DFT results

Formula; Symmetry; System; Functional; Remark; Result; expt.
Zn5S4Te; I-4; (100) surface, 17.4 Å film; HSE06; -; surface energy σ 0.87 J/m2; -
Mg₃TiRh₄; P4/mmm; -; HISS; -; N(E) within ~0.4 eV of EF 0.298 states/eV per atom; -
InAl₄PAs₄; R3m; substitutional germanium on the arsenic site (site 3 of 4), 1 in 16; DSH; -; computed energy gap between occupied and unoccupied states 0.000 eV; -
ZrNiGe; P4/nmm; Bi substituting for Ge, 1 in 8; r²SCAN; -; substitutional energy 1.74 eV; -
WMo2SnS8; P-6m2; N substituting for S (site 1 of 4), 1 in 24; r2SCAN+D3(BJ); -; "a 3.261 angstrom; unit cell dimension c 24.52 angstrom; ⟨d⟩ from the doped site to its 3 NNs 2.022 angstrom; relative change in mean atomic volume -0.841 %"; -
TiWCN; P3; Nb substituting for Ti (site 3 of 3), 1 in 9; HSE06; -; substitutional energy 0.03 eV; -
Sn₅Ge₃Si₄; P3m1; neutral vacancy on the silicon sublattice (site 1 of 4), 36-atom cell, from the pure elements; LAK; doubtful: it includes the strain energy of another functional's geometry; ΔEf 0.06 eV; -
double perovskite strontium iron rhenium oxide; I4/m; -; BLYP; doubtful; total magnetic moment per atom 0.30 μ_B/atom; saturation moment per atom = 0.323 μB (polycrystal, 4 K, extraction magnetometry at 30 T)